Computed values

CaAlF5 (Pnma), compare: mixture by DFT (LDA) → volume in LDA 12.48 Å³ per atom, formation energy in LDA -3.981 eV per atom [measured: CaAlF5 (C2/c): volume 13.09 Å³/atom (diffraction)]
K₂Os₂O₉ (R3̄) by DFT-r2SCAN → energy of formation -1.24 eV per atom
PbTeBr₆ (R3̄) by DFT-HSE06 → computed band gap 1.92 eV
Tl₃TiF₆ (Immm) by r2SCAN+U → volume 19.6 Å³ per atom
Li₂FeN₂ (Ibam) by r2SCAN linear response → magnon bandwidth by linear response 314 meV, Curie-Weiss temperature by linear response -1948 K, magnon speed by linear response 117.1 km/s
Cs₂Be₂(SO₄)₃ (Cm) by DD-r2SCANH with spin-orbit coupling → computed band gap 9.30 eV
CaMnCu3Ge3 (P4/nmm) by r2SCAN+rVV10 → volume 16.1 Å³ per atom
LuNi4SnB (F-43m) by DFT-r2SCAN → energy of formation 0.01 eV per atom
HfCuGe (Pnma) by DFT-r2SCAN → volume 15.7 Å³ per atom
Mg₃Au (P6₃/mmc) by DFT-PBE → bulk modulus 58 GPa
CsLi2TaS4 (I-42m), element: Li by PBEsol, harmonic → lowest optical phonon at Γ (negative if imaginary) by PBEsol 55 cm⁻¹, highest phonon at Γ without the LO shift by PBEsol 428 cm⁻¹, lowest phonon among the waves that double the cell (negative if imaginary) by PBEsol 27 cm⁻¹, most imaginary phonon (negative, or 0 if there is none) by PBEsol 0 cm⁻¹, top of the phonon spectrum by PBEsol 438 cm⁻¹, mean phonon frequency by PBEsol 190 cm⁻¹
RuBe4Si (F-43m) by DFT-r2SCAN → density 5.11 g/cm³, energy above competing phases -78 meV/atom, cohesive energy 4.75 eV/atom